Computed values

Q: What does MACE-MPA-0 (machine-learned potential) give for Ru2GeTa in P4/mmm, no. 123 (remark: doubtful: the cell is unstable against strain in DFT)?
A: The shear modulus (Hill average) is 73.36 GPa, the Young's modulus (Hill average) is 200.5 GPa, the elastic constant C11 is 282.2 GPa, the elastic constant C12 is 203.9 GPa, the elastic constant C13 is 237.0 GPa and the elastic constant C33 is 388.5 GPa.

Task: estimate the PET-OMAD-S (machine-learned potential) result for the thallium bismuth selenide TlBiSe2 in R-3m, no. 166.
Answer: shear modulus (Hill average) 19.01 GPa, Young's modulus (Hill average) 49.12 GPa, elastic constant C11 69.63 GPa, elastic constant C12 23.19 GPa, elastic constant C13 30.70 GPa and elastic constant C33 48.67 GPa

Task: estimate the GGA-PBEsol result for the lead titanium oxide PbTiO3 in P4mm, no. 99 (+0.75% (001) biaxial strain) (remark: doubtful).
Answer: shear modulus (Hill average) 51.98 GPa, Young's modulus (Hill average) 131.5 GPa and Poisson's ratio (Hill average) 0.265
Experiment gives unstrained PbTiO3 (P4mm) a Young's modulus of 81 GPa (298 K). Experiment gives unstrained PbTiO3 (tetragonal perovskite, P4mm) a Poisson's ratio of 0.2.

Q: What does GGA-PBEsol give for layered alpha-LiAlO2?
A: The shear modulus (Hill average) is 107.2 GPa, the Young's modulus (Hill average) is 259.0 GPa, the elastic constant C11 is 411.9 GPa, the elastic constant C12 is 88.48 GPa and the elastic constant C13 is 30.71 GPa.

Task: estimate the GGA-PBEsol result for Mg2Si in Fm-3m.
Answer: shear modulus (Hill average) 44.71 GPa, Young's modulus (Hill average) 106.2 GPa, elastic constant C11 117.6 GPa, elastic constant C12 26.06 GPa, elastic constant C44 44.01 GPa and highest zone-centre vibration of the computed cell 325.2 cm⁻¹
As measured, Mg2Si (Fm-3m) has a shear modulus of 47.6 GPa (single crystal, isotropic average of measured single-crystal elastic constants), a Young's modulus of 120 GPa (antifluorite), a C11 of 121 GPa, a C12 of 22 GPa and a C44 of 46.4 GPa (300 K).

Task: estimate the PET-MAD-S 1.6 (machine-learned potential) result for the hafnium molybdenum nitride HfMo3N4 in P-6m2, no. 187.
Answer: shear modulus (Hill average) 143.8 GPa, Young's modulus (Hill average) 365.8 GPa, elastic constant C11 460.6 GPa, elastic constant C12 190.7 GPa, elastic constant C13 149.2 GPa and elastic constant C33 510.2 GPa

Task: estimate the PET-OMAD-S (machine-learned potential) result for the Ru-Ag-Cu compound RuAgCu2 in P3m1, no. 156.
Answer: shear modulus (Hill average) 51.63 GPa, Young's modulus (Hill average) 140.9 GPa, elastic constant C11 265.9 GPa, elastic constant C12 181.7 GPa, elastic constant C13 103.0 GPa and elastic constant C33 265.5 GPa

Task: estimate the GGA-PBEsol result for BGaP2 in P-4m2, no. 115.
Answer: shear modulus (Hill average) 83.90 GPa, Young's modulus (Hill average) 203.2 GPa, elastic constant C11 234.7 GPa, elastic constant C12 34.73 GPa and elastic constant C13 72.47 GPa

Q: What does PET-OMAD-S (machine-learned potential) give for HfNbAl6 in Cmmm?
A: The shear modulus (Hill average) is 86.14 GPa, the Young's modulus (Hill average) is 205.5 GPa, the highest zone-centre vibration of the computed cell is 349.0 cm⁻¹, the energy of mixing from HfAl3 and NbAl3 in the I4/mmm structure is 11.52 meV/atom, the Poisson's ratio (Hill average) is 0.193 and the longitudinal speed of sound in a polycrystal is 6.404 km/s.

Q: What does DFT-LDA give for the potassium chloride KCl?
A: The shear modulus (Hill average) is 11.75 GPa, the Young's modulus (Hill average) is 30.36 GPa, the elastic constant C11 is 59.44 GPa, the elastic constant C12 is 6.76 GPa and the elastic constant C44 is 6.37 GPa.
Measurements on it find a shear modulus of 9.5 GPa (rock salt, 295 K, Hill average from single-crystal elastic constants, ultrasonic pulse), a Young's modulus of 24 GPa (298 K, forged single crystal), a C11 of 40.32 GPa (single crystal, 300 K), a C12 of 6.6 GPa (single crystal, 300 K, adiabatic) and a C44 of 6.27 GPa (single crystal, 298 K, adiabatic).

Q: What does PET-OMAD-S (machine-learned potential) give for hexagonal TaB2?
A: The shear modulus (Hill average) is 182.0 GPa, the Young's modulus (Hill average) is 445.2 GPa, the elastic constant C11 is 521.3 GPa, the elastic constant C12 is 123.1 GPa, the elastic constant C13 is 190.2 GPa and the elastic constant C33 is 373.2 GPa.
In experiments on it, the shear modulus is 228 GPa (powder) and the Young's modulus is 551 GPa (powder).

Task: estimate the PET-OMAD-S (machine-learned potential) result for the Nb-W compound NbW in Pm-3m, no. 221.
Answer: shear modulus (Hill average) 62.76 GPa, Young's modulus (Hill average) 171.7 GPa, highest zone-centre vibration of the computed cell 234.5 cm⁻¹, energy of mixing from Nb and W in the Im-3m structure -19.37 meV/atom, Poisson's ratio (Hill average) 0.368 and longitudinal speed of sound in a polycrystal 4.647 km/s